Simulation summary

[vdW-DF3-opt1] ordered SrMg0.5Zn0.5, (110)-cut slab, around 14 Å in thickness, indices relative to the ordered structure's axes, outermost Zn exchanged for Hg: work function = 2.98 eV
[GGA-PBEsol] BaAu (Pnma), (100) surface, 12.4 Å film: work function = 2.06 eV
[MS-PBEl] Mg6Ga2N(111) (Fm-3m, no. 225), 5.0 Å thick film (remark: doubtful): work function = 3.87 eV
[r2SCAN meta-GGA] Ba2SrSn2Sb4(010) (C2/m, no. 12), 8.0 Å thick film: work function = 3.39 eV
[r2SCAN meta-GGA] MgTi2Ga2(100) (P4/mbm, no. 127), 10.4 Å thick film: work function = 3.76 eV
[MS-B86bl] HfIn2(001) (I41/amd, no. 141), 13.4 Å thick film: work function = 3.78 eV
[HSE06 hybrid DFT] Ti3FeIr2 (P4/mmm), (101) surface, 5.6 Å film: work function = 3.66 eV
[GGA-PBEsol] Cr (Im-3m), (311) surface, 4.7 Å film (remark: doubtful): work function = 3.98 eV [measured: Cr (Im-3m): work function 4.5 eV]
[r2SCAN+D3(BJ)-ATM] ordered Sr0.5Ca1.5Zn(101) (P4/mmm, no. 123), 14.3 Å thick film: work function = 3.02 eV
[HSE06 hybrid DFT] Ru2Si (C2/m), (100) surface, 9.7 Å film: work function = 4.11 eV
[r2SCAN meta-GGA] Rh4NiSi2(0001) (R-3m, no. 166), 13.1 Å thick film: work function = 4.41 eV
[r2SCAN+SOC] RhBi2 (P21/c), (010) surface, 13.6 Å film: work function = 4.21 eV
[HSE06 hybrid DFT] ScPdP(10-10) (P-62m, no. 189), 22.6 Å thick film: work function = 2.72 eV
[r2SCAN meta-GGA] Ta6Mo, (10-11)-cut slab, ~8 Å thick ({653} of the parent cubic lattice), outermost Ta replaced by Hf: work function = 3.62 eV
[r2SCAN meta-GGA] HfTiGe(001) (I4/mmm, no. 139), 14.7 Å thick film: work function = 3.29 eV
[GGA-PBEsol] ScTi2Sb(110) (Cmcm, no. 63), 7.8 Å thick film: work function = 3.64 eV